Simulation summary

GePd₂Si in P2₁ by LAK (remark: doubtful: it includes the strain energy of another functional's geometry) -> formation energy -0.17 eV/atom
H₃PO₄ (phosphoric acid) in Cm by LDA -> volume 7.8 Å³/atom [lab value: H3PO4 (P212121): volume 8.68 Å³/atom (295 K, diffraction)]